Simulation summary

With DFT (LDA), we obtain for hcp Co a density of states within about 0.4 eV of the Fermi level of 1.197 states/eV per atom, a spin polarisation near the Fermi level of -18.94 % and a largest spin moment on one atom of 1.525 μB. Experiment gives it an ordered moment of 1.71 μB (powder, for Co).